First-principles data

crystal; space group; case; theory; volume [Å³ per atom]; experiment
NaHF2; R-3m, no. 166; -; optB88-vdW; 12.1; volume 11.98 Å³/atom (diffraction)
ordered In0.75Ga0.25Sb; P-43m, no. 215; -; LDA; 32.0; -
fluorite-type SrCl2; Fm-3m, no. 225; uniaxial strain ∥ [111]: -1.5%; PET-OMat-S (machine-learned potential); 29.0; unstrained SrCl2 (Fm-3m): volume 28.23 Å³/atom (diffraction)
CaGaSnH; P3m1, no. 156; -; PBE; 20.8; volume 20.68 Å³/atom (diffraction)
SrCu2Se2; I4/mmm, no. 139; -; PET-OMAD-S (machine-learned potential); 19.4; -
CoNi3Al4; Im-3m, no. 229; -; PET-OMat-S (machine-learned potential); 11.9; -
ordered AgBr0.5Cl0.5; P4/mmm, no. 123; -; PET-OMAD-S (machine-learned potential); 21.6; -
B2PSb; R3m; -1.5% uniaxial strain along [0001]; r2SCAN+D4; 14.5; -
IrO2; P42/mnm; at 6 GPa; r2SCAN; 10.4; IrO2 (P42/mnm) at ambient pressure: volume 10.68 Å³/atom (diffraction)
C54 TiSi2; -; under an applied pressure of 4 GPa; optB88-vdW; 14.1; TiSi2 (Fddd) at ambient pressure: volume 14.14 Å³/atom (diffraction)
Ti2VC2N; I4mm, no. 107; -; PET-OMat-S (machine-learned potential); 9.6; -
TaMo; P4/nmm, no. 129; 2/2 SL; MACE-MPA-0 (machine-learned potential); 16.9; -
CrB-type CaSi; -; under an applied pressure of 8 GPa; PBE; 21.2; CaSi (Cmcm) at ambient pressure: volume 24.22 Å³/atom (diffraction)
Cd3SnTe4; P4/mmm; -; PET-OMAD-S (machine-learned potential); 27.9; -
ordered Ga0.25Al0.75N; P-4m2, no. 115; -; PBEsol; 10.7; -
In; R-3m, no. 166; -; PBEsol; 26.0; In (I4/mmm): volume 25.49 Å³/atom (diffraction)
BAl2As2Sb; I-4m2, no. 119; -; r2SCAN; 21.7; -
wurtzite BP; P63mc, no. 186; under an applied pressure of 6 GPa; LDA; 11.0; BP (F-43m) at ambient pressure: volume 11.68 Å³/atom (diffraction)
iron pyrite (FeS2); -; -; PBEsol; 12.6; volume 13.24 Å³/atom (diffraction)
NaYS2; R-3m, no. 166; -; PBEsol; 22.1; volume 22.49 Å³/atom (302 K, diffraction)
NaNCO; R3m, no. 160; -; PET-OMat-S (machine-learned potential); 14.8; volume 13.93 Å³/atom (diffraction)
HfWRuC; P-6m2, no. 187; -; r2SCAN; 13.8; -
rock salt ZrC; -; -; PBE; 13.1; volume 12.98 Å³/atom (298 K, diffraction)
sphalerite ZnTe; -; -; SevenNet-l3i5 (machine-learned potential); 29.6; volume 28.08 Å³/atom (diffraction)